Benchmark for T′-phase Nd2CuO4

Volume
- expt.: 13.53 Å³/atom (diffraction)
- expt.: 13.57 Å³/atom (293 K, diffraction)
- calculated, SevenNet-0 (machine-learned potential): 13.92 Å³/atom
- calculated, r2SCAN meta-GGA: 13.66 Å³/atom
- calculated, rev-vdW-DF2: 13.67 Å³/atom
- calculated, PBE0: 13.63 Å³/atom
- calculated, DFT (PBE): 13.37 Å³/atom
- calculated, BLYP: 14.52 Å³/atom
- calculated, HSE06+D3: 13.24 Å³/atom
- calculated, r2SCAN+D4: 13.57 Å³/atom
- calculated, SCAN: 13.54 Å³/atom
- calculated, DFT-LDA: 13.02 Å³/atom
- calculated, vdW-DF3-opt2: 13.61 Å³/atom
- calculated, revPBE+D3: 13.68 Å³/atom
- calculated, optB86b-vdW: 13.64 Å³/atom
- calculated, DFT (PBEsol): 13.37 Å³/atom